Li<sub>2</sub>NiSn<sub>2</sub> in I4/mmm by r2SCAN, from the Fermi surface => mean intraband plasma frequency 4.77 eV
VMoRuGa in F-43m, wavelength: 633, thickness: 10 by DFT (PBEsol) => CIELAB chroma 11, solar absorption efficiency of a flat surface 38 %, luminous transmittance in daylight (10 nm film) 11 %, spectral width of the hyperbolic region 0.00 eV, reflectance contrast between polarisations at 633 nm 0 points, average 400–700 nm optical absorption per particle volume for a small spherical nanoparticle in water 6.6 μm² per μm³
B1 BaSe by r2SCAN+rVV10 => m*<sub>DOS</sub>,e 1.03 m_0, lightest principal electron mass 0.42 m_0, electron effective mass in the heaviest direction 0.42 m_0, energy separation to the next conduction band at the CBM 3.77 eV, hole density-of-states effective mass 2.26 m_0, smallest principal effective mass of holes 0.78 m_0
Ga<sub>2</sub>O<sub>3</sub> in P-3m1 by DFT (r2SCAN) => electron effective mass 0.34 m_0; vs measured: Ga2O3 (β, C2/m): electron mass 0.28 m_e (single crystal, approximate)
Ti<sub>4</sub>Ru<sub>5</sub>Sb<sub>2</sub> in P3m1 by DFT (r2SCAN) => net magnetic moment μ 0.00 Bohr magnetons per atom
Be<sub>4</sub>Pd<sub>2</sub>Se<sub>3</sub>S<sub>3</sub> in P-4m2, temperature: 300 by Boltzmann equation in PET-MAD, on a structure that the potential relaxed and DFT didn't => average lattice thermal conductivity at 300 K from the Boltzmann transport equation with a machine-learned potential 15.13 W/mK, MLIP-BTE lattice thermal conductivity κ<sub>L</sub> in the best-conducting direction at 300 K 20.54 W/mK, phonon thermal conductivity κ<sub>ph</sub> in the direction where it is lowest, from the Boltzmann equation with an ML potential at 300 K 4.30 W/mK, κ<sub>L</sub>,max/κ<sub>L</sub>,min at 300 K (MLIP, BTE) 4.78, directionally averaged lattice thermal conductivity κ<sub>L</sub> of the isotopically pure crystal at 300 K from the phonon BTE with an ML potential 16.30 W/mK, average fractional linewidth Γ/ω at T = 300 K from the phonon BTE with an ML potential 0.5 %
KTaOBr<sub>4</sub> in C2 by HSE06+D3 => ΔH<sub>f</sub> -1.67 eV/atom
CaYNiH<sub>5</sub> in P2<sub>1</sub>/m by DFT (r2SCAN) => calculated smallest direct band-gap energy E<sub>g</sub>,dir 0.79 eV
CaHgCl<sub>4</sub> in P2<sub>1</sub>/c by G0W0 with spin-orbit coupling => calculated bandgap 4.43 eV
SrGa<sub>2</sub>Al<sub>2</sub> in I4/mmm, wavelength: 633, thickness: 10 by r2SCAN+rVV10, for the best-conducting or the mean polarisation => lowest plasmon energy for the electric field along the most conductive direction or averaged over directions 13.39 eV
PbSb2O6-type SrSb<sub>2</sub>O<sub>6</sub> in P-31m by DFT (r2SCAN) => mean atomic volume 14.5 Å3/atom; vs measured: volume 14.35 Å³/atom (294 K, diffraction)
Pd<sub>5</sub>InSi in P4/mmm by DFT (r2SCAN) => electrical resistivity at 300 K 7.7 μΩ cm
Ba<sub>2</sub>BiNbO<sub>6</sub> in R-3 by a fit to the RPA's screening (on r2SCAN's bands) => screening wavenumber 1.35 Å⁻¹
TlSnBrF<sub>2</sub> in Ima2 by an optimally tuned hybrid (PBE-based, with a spin-orbit correction) => calculated difference between the minimum direct gap and the fundamental gap with the optimally tuned hybrid functional 0.24 eV
LiRaH<sub>3</sub> in Pm-3m, carriers: holes by PBEsol, with the gap widened to HSE06's => ion-clamped dielectric constant (E<sub>g</sub> increased to the HSE06 value) 4.4, static permittivity ε<sub>s</sub> (HSE06-corrected band gap) 13.6
SbSBr in Pnma by optB86b-vdW => calculated smallest direct band-gap energy E<sub>g</sub>,dir 1.78 eV; vs measured: band gap 2.2 eV
Ni5Be4Si3 in R-3m by DFT (r2SCAN) => r2SCAN electron-phonon resistivity at 300 K in the lowest-resistivity direction 5.87 μΩ cm, r2SCAN electrical resistivity anisotropy ratio (max/min) 2.28, phonon contribution to the resistivity at 77 K (Ziman formula, r2SCAN meta-GGA) 0.48 μΩ cm, r2SCAN relative temperature coefficient of the electron-phonon resistivity, d(ln ρ)/dT, at 300 K 0.443 % per K, r2SCAN Drude scattering time τ at 300 K 25.6 fs, ħω_p (r²SCAN) 5.15 eV
CuPN2 in I-42d by DFT (r2SCAN) => mass density 5.32 g cm⁻³, energy relative to competing phases 16 meV/atom, cohesive energy per atom 4.48 eV/atom
K<sub>3</sub>NaMgCl<sub>6</sub> in R-3c by DFT (r2SCAN) => net magnetic moment μ 0.00 Bohr magnetons per atom
InHI<sub>2</sub> in Immm by DFT (r2SCAN) (remark: without LO-TO splitting) => highest phonon wavenumber at q = 0 (without LO–TO splitting) 1197 cm⁻¹
γ-CuCl by a calculation of effective masses (r2SCAN on HSE06's structure, without spin-orbit coupling) => mean hole effective mass m<sub>h</sub>* 1.92 m_0, m*<sub>DOS</sub>,e 0.28 m_0, lightest principal electron mass 0.29 m_0, electron effective mass in the heaviest direction 0.29 m_0, energy separation to the next conduction band at the CBM 5.00 eV, hole density-of-states effective mass 4.99 m_0; vs measured: hole mass 2 m_e (from emission band temperature shift, exciton-electron collision emission), electron mass 0.4 m_e (cubic (Td), single crystal)
Th<sub>2</sub>OsSi<sub>3</sub> in Imm2 by r2SCAN+rVV10 => mean atomic volume 20.5 Å3/atom
ZnAs<sub>2</sub> in I4<sub>1</sub>/amd by r2SCAN+rVV10 => mass density 5.31 g cm⁻³, cohesive energy per atom 2.72 eV/atom, N(E<sub>F</sub>) 0.249 per eV per atom; vs measured: ZnAs2 (P21/c): density 5.08 g/cm³
Rb<sub>3</sub>RhH<sub>6</sub> in Fm-3m by DFT (r2SCAN) => dS/dΩ of the strongest Raman line within 1800–2800 cm⁻¹ 115.9 10⁻⁹ per cm and steradian
Sr<sub>4</sub>SnSi<sub>3</sub> in Pmm2 by DFT (r2SCAN) => mean atomic volume 29.5 Å3/atom
NaBaNiGa in Cmcm, wavelength: 633, thickness: 10 by DFT (r2SCAN) => average 400–700 nm optical absorption per particle volume for a small spherical nanoparticle in water 40.0 μm² per μm³, average 700–1350 nm optical absorption per particle volume for a small spherical nanoparticle in water 9.2 μm² per μm³, imaginary part of the interband dielectric function averaged over 800–2500 nm 33.4
RaGa<sub>2</sub>S<sub>4</sub> in Cccm, temperature: 300 by Boltzmann equation in r2SCAN => κ<sub>l</sub>,avg (300 K, phonon BTE, r2SCAN) 4.13 W/mK
HoIn3 in Pm-3m by PBEsol, at 300 K with vibrations => vibrationally corrected PBEsol equilibrium volume at 300 K 23.88 Å3/atom; vs measured: volume 23.91 Å³/atom (diffraction)
AgPb<sub>2</sub>HgO<sub>6</sub> in Cmmm by DFT (r2SCAN) => ΔH<sub>f</sub> -0.67 eV/atom
Na<sub>2</sub>S in R3m by r2SCAN+rVV10 => net magnetic moment μ 0.00 Bohr magnetons per atom
Bi<sub>2</sub>Mg<sub>2</sub>Te<sub>5</sub> in P-3m1 by r2SCAN+rVV10 => lightest principal electron mass 0.22 m_0, electron effective mass in the heaviest direction 0.41 m_0, m*<sub>DOS</sub>,e 0.68 m_0, energy separation to the next conduction band at the CBM 0.70 eV, closest approach in energy of the next band to the lowest conduction band in the vicinity of the CBM 0.46 eV, smallest principal effective mass of holes 0.49 m_0
NbO<sub>2</sub>I in P2<sub>1</sub>/m by r2SCAN, of the electrons alone, at long wavelengths => n<sub>max</sub> − n<sub>min</sub> 0.267, optical index n 2.517